Ge3CSi12 in #119 by PET-MAD-S 1.6 (machine-learned potential) -> heat of formation 0.12 eV atom⁻¹
RuIr in #123 by DFT-PBE -> mean atomic volume 14.1 Å3/atom
ordered Sb2Se1.5Te1.5 in #8, sheet, 2 layers by r²SCAN+D3(BJ) (remark: doubtful) -> E_vac − E_VBM 4.77 eV
CoFe in Cmmm, (010) surface, 6.0 Å film by PW91 -> work function Φ 3.95 eV
HfZrN2 in P-6m2 by DFT-PBEsol (remark: doubtful) -> ⟨v_F⟩ 5.832 10⁵ m/s
wurtzite zinc sulfide(11-20) in #186, 11.3 Å film by HSE06@PBE -> calculated band-gap energy 3.79 eV; vs measured: bulk ZnS (2H, P63mc): band gap 3.91 eV (2 K, gap at Gamma)
MoGe2 in Pnma, (010) surface, 3.5 Å film by DFT-PBE -> surface energy γ 1.60 J/m2
HfThSi2O8 in I-4m2 by DFT (LDA) -> B_0 209 GPa
NiFe in C2/m, (001) surface, 17.0 Å film by DFT-PBEsol -> surface energy γ 2.75 J/m2
Nb4S5Se3 in P3m1, Cl substituting for S (site 4 of 5), 6.67% Cl by r²SCAN+D3(BJ) -> a 3.375 Å, unit-cell edge length c 24.96 Å, mean dopant-site bond length (CN = 3) 2.571 Å, change in average atomic volume 0.157 %
B20 cobalt monosilicide in #198 by DFT-PBEsol -> a 4.385 Å; vs measured: a = 4.447 Å (FeSi type (B20), X-ray diffraction)
MnNbAs2, (10-10) film, about 9 Å thick by DFT-PBE -> density of electronic states g(E) within roughly 0.2 eV on either side of the Fermi level 0.734 states/eV per atom, near-E_F spin polarization -31.72 %, largest local spin magnetic moment μ_spin 3.321 μ_B
silver indium selenide in #129 by DFT-r2SCAN (remark: doubtful: it includes the strain energy of another functional's geometry) -> heat of formation -0.39 eV atom⁻¹; vs measured: AgInSe2 (I-42d): formation enthalpy -241.8 kJ/mol
TaNbAsP in Imm2, (010) surface, 5.2 Å film by rev-vdW-DF2 -> density of electronic states g(E) within roughly 0.2 eV on either side of the Fermi level 0.971 states/eV per atom
VGe3 in Pm-3n, neutral V vacancy, 32-atom cell, Ge-rich by DFT-PBEsol (remark: doubtful) -> defect formation energy 1.48 eV
ordered Ge2.5Si2.5C in #6, Sb_Ge center (site 2 of 5), 1 in 20 by DFT-PBE (remark: doubtful: it includes the strain energy of another functional's geometry) -> energy of substitution 0.43 eV
CdCl2-type cadmium bromide in #166, sheet, 2 layers by r²SCAN+D3(BJ) -> ⟨d_NN⟩ 2.785 Å, height difference Δz between the highest and lowest atoms 9.473 Å, average interlayer spacing 6.336 Å
HfZrTaSe6 in #149, sheet, 1 layer by rev-vdW-DF2 -> work function Φ 5.09 eV
cooperite (platinum(II) sulfide), (101) face, 18.3 Å film by DFT-PBEsol -> electron affinity (EA) 5.25 eV
Ga2Al3As3Sb2 in #8, Ge_Al center (site 2 of 3), 1 in 9 by DFT-PBEsol -> a 7.232 Å, b-axis length 4.172 Å, unit-cell edge length c 17.01 Å, mean dopant-site bond length (CN = 4) 2.552 Å, change in average atomic volume 0.633 %
VAlO3(0001) in #148, 4.5 Å film by DFT-PBEsol -> net spin moment 0.40 μB/atom
NbSeTe in #156 by rev-vdW-DF2 (remark: doubtful) -> density of electronic states g(E) within roughly 0.4 eV on either side of the Fermi level 0.751 states/eV per atom
ilmenite nickel titanate, Al_Ni center, 1 in 8 by r²SCAN+rVV10 -> total magnetic moment per cell 13 μ_B, largest local spin magnetic moment μ_spin 1.583 μ_B
ordered Cd0.5Zn0.5Se(010) in #8, 6.2 Å film by DFT-PBEsol -> electron affinity (EA) 3.90 eV
In3GaTeSe3 in P3m1, neutral In-on-Ga antisite, 32-atom cell, from the pure elements by PET-OMat-S+D3(BJ) (machine-learned potential) -> defect formation energy 0.15 eV
IrPt2Pd2Ni3Si4 in Pm by SevenNet-0 (machine-learned potential) -> Hill-averaged shear modulus G_H 27.16 GPa, Young's modulus E in the Hill approximation 77.83 GPa, highest Γ-point phonon frequency of the simulation cell 417.2 cm-1, mixing energy relative to Pt3Pd2Ni3Si4 and Ir3Pd2Ni3Si4 in the Pm structure -8.117 meV/atom
rock-salt strontium sulfide(001), 8.9 Å film by HSEsol -> electron affinity (EA) 1.83 eV
silver niobate in #148 by PET-OMAD-S (machine-learned potential) -> mean atomic volume 13.2 Å3/atom; vs measured: AgNbO3 (Pbcm): volume 12.15 Å³/atom (292 K, diffraction)
HgMgSe2 in P63mc, Sb substituting for Se (next to 1 Hg and 3 Mg), 1 in 16 by DFT-r2SCAN (remark: doubtful: the moment doesn't fit the electron count, so bands are partly filled on this k-mesh) -> total magnetic moment per cell 0.781 μ_B, largest local spin magnetic moment μ_spin 0.212 μ_B
hexagonal lanthanum oxide(0001), 18.1 Å film by DFT-PBE -> surface energy γ 0.67 J/m2
Mo3Se5Te in #8, sheet, 2 layers by PET-OMAD-S+D3(BJ) (machine-learned potential) -> energy of cleavage 0.91 J/m2
Ga4P3N in Cm by DFT-PBE -> a 13.82 Å, b-axis length 3.734 Å, unit-cell edge length c 6.442 Å, angle β between the conventional lattice vectors a and c 117.7 deg